First-principles data

## tetragonal Hf2 O6 Pb1 Sr1 (space group No. 99)
SevenNet-0 (machine-learned potential) results
ΔHf: -2.99 eV atom⁻¹

## ilmenite-type lithium tantalate
DFT-PBE results
ΔHf: -2.67 eV atom⁻¹
expt.: LiTaO3 (rhombohedral, R3c): formation enthalpy = -1416 kJ/mol, or -2.935 eV/atom (powder, 298 K, oxide melt solution calorimetry with thermochemical cycle)

## tetragonal As2 Cs1 Cu1 Ga1 (space group No. 115)
MS2 results
remark: doubtful: it includes the strain energy of another functional's geometry
ΔHf: -0.18 eV atom⁻¹

## orthorhombic As1 Ni2 Si1 (space group No. 31)
MACE-MPA-0 (machine-learned potential) results
ΔHf: -0.37 eV atom⁻¹

## orthorhombic F1 Nb1 P1 (space group No. 65)
PET-MAD-S 1.6 (machine-learned potential) results
ΔHf: -1.29 eV atom⁻¹

## Mg2Cu (space group P6222)
PET-OMat-S (machine-learned potential) results
ΔHf: -0.11 eV atom⁻¹
expt.: Mg2Cu (Fddd): formation enthalpy = -28.8 kJ/mol (298 K)

## monoclinic Al3 In2 N7 Sc2 (space group No. 8)
PW91 results
remark: doubtful: it includes the strain energy of another functional's geometry
ΔHf: -1.06 eV atom⁻¹

## TiInO3 (space group R3c)
revPBE results
remark: doubtful: it includes the strain energy of another functional's geometry
ΔHf: -1.91 eV atom⁻¹

## MnCu3 (space group Cmmm)
DFT (LDA) results
remark: not the ground state; doubtful: it includes the strain energy of another functional's geometry
ΔHf: 0.25 eV atom⁻¹

## Ge2ZrSnO6 (space group P4/mmm)
DFT (LDA) results
ΔHf: -1.87 eV atom⁻¹

## orthorhombic Ge3 Pb1 Si2 (space group No. 21)
PW91 results
remark: doubtful: it includes the strain energy of another functional's geometry
ΔHf: 0.16 eV atom⁻¹

## arsenic trioxide, nanosheet
DFT-PBEsol results
ΔHf: -1.23 eV atom⁻¹

## Ag9InAuBi (space group P3m1)
DFT-r2SCAN results
remark: doubtful: it includes the strain energy of another functional's geometry
ΔHf: 0.01 eV atom⁻¹

## GdMn2AlAs (space group I4mm)
DFT-PBEsol results
ΔHf: -0.45 eV atom⁻¹

## hexagonal Ag1 Au1 Cu2 In2 (space group No. 187)
DFT-PBE results
ΔHf: 0.07 eV atom⁻¹

## ZnPb3 (space group I4/mmm)
DFT-r2SCAN results
ΔHf: 0.16 eV atom⁻¹

## cubic Ag1 W3 (space group No. 221)
DFT (LDA) results
ΔHf: 0.48 eV atom⁻¹

## monoclinic Li1 P1 Se2 (space group No. 12)
rSCAN results
remark: doubtful: it includes the strain energy of another functional's geometry
ΔHf: -0.56 eV atom⁻¹

## trigonal S8 Se2 Sn4 Ti1 (space group No. 156)
PET-MAD-S 1.6 (machine-learned potential) results
remark: doubtful: it includes the strain energy of another functional's geometry
ΔHf: -0.67 eV atom⁻¹

## hexagonal Co6 Ge6 In1 (space group No. 191)
DFT-PBE results
ΔHf: -0.09 eV atom⁻¹

## monoclinic Br7 Ca4 I1 (space group No. 8)
AM05 results
ΔHf: -2.11 eV atom⁻¹

## SnGe3Te4 (space group Pm)
SevenNet-l3i5 (machine-learned potential) results
remark: doubtful: it includes the strain energy of another functional's geometry
ΔHf: -0.10 eV atom⁻¹

## Sn2S3Te (space group P3m1)
r2SCAN+rVV10 results
remark: doubtful: it includes the strain energy of another functional's geometry
ΔHf: -0.41 eV atom⁻¹

## boron antimonide, nanosheet
DFT-PBE results
ΔHf: 0.84 eV atom⁻¹

## tetragonal Cd1 Hg1 Te2 (space group No. 115)
DFT-PBEsol results
ΔHf: -0.24 eV atom⁻¹

## rhombohedral In1 N4 Sc3 (space group No. 166)
r2SCAN+D3(BJ) results
remark: doubtful: it includes the strain energy of another functional's geometry
ΔHf: -1.69 eV atom⁻¹

## tetragonal O4 Sn3 Zn1 (space group No. 99)
PBE+D3(BJ) results
ΔHf: -1.26 eV atom⁻¹

## trigonal C1 Ge5 Sn2 (space group No. 156)
PET-OMat-S (machine-learned potential) results
ΔHf: 0.46 eV atom⁻¹

## monoclinic Ca1 Lu1 Sc1 Se2 Te2 (space group No. 10)
DFT-PBE results
remark: doubtful: it includes the strain energy of another functional's geometry
ΔHf: -1.58 eV atom⁻¹

## CdGe2Br6 (space group P-3m1)
rVV10 results
ΔHf: -0.96 eV atom⁻¹

## rhombohedral Hf4 N5 Nb1 (space group No. 166)
MACE-MPA-0 (machine-learned potential) results
ΔHf: -1.67 eV atom⁻¹

## orthorhombic hafnium monosilicide (space group No. 65), started as Cmmm
PET-MAD-S 1.6 (machine-learned potential) results
ΔHf: -0.44 eV atom⁻¹
expt.: HfSi (Pnma): formation enthalpy = -0.737 eV/atom (298 K, listed as formation energy)